DFT results

| Formula | Space group | measured | Theory | Remark | Volume [Å³ per atom] |
|---|---|---|---|---|---|
| YSc2Al2N5 | C2/m | - | r2SCAN | - | 10.9 |
| cubic MoV$_{2}$Ti | F$\bar{4}$3m, No. 216 | - | r2SCAN | - | 14.6 |
| rhombohedral RbCsO | R3m, No. 160 | - | SevenNet-l3i5 (machine-learned potential) | - | 37.3 |
| Cd4SnGe3As8 | I-4m2 | - | r2SCAN | - | 26.2 |
| BaCrO4 | I41/amd | BaCrO4 (Pnma): volume 15.38 Å³/atom (diffraction) | r2SCAN | - | 17.8 |
| orthorhombic PtNiCoCr | Pmmm, No. 47 | - | HSE06 | doubtful | 13.9 |
| CdSbO2Cl | P21/m | - | r2SCAN | - | 18.2 |
| monoclinic Cd$_{3}$PbS$_{4}$ | Cm, No. 8 | - | r2SCAN | - | 26.1 |
| chalcopyrite MgSiP2 | I-42d | volume 20.65 Å³/atom (diffraction) | PET-OMat-S+D3(BJ) (machine-learned potential) | - | 20.4 |
| rhombohedral SnCu$_{2}$Cl$_{6}$ | R$\bar{3}$, No. 148 | - | rVV10 | - | 23.4 |
| monoclinic Ga$_{2}$Al$_{2}$In$_{3}$P$_{2}$As$_{5}$ | Cm, No. 8 | - | PBEsol | - | 24.2 |
| tetragonal BiIn$_{2}$Sb | P4mm, No. 99 | - | OFR2 | - | 29.0 |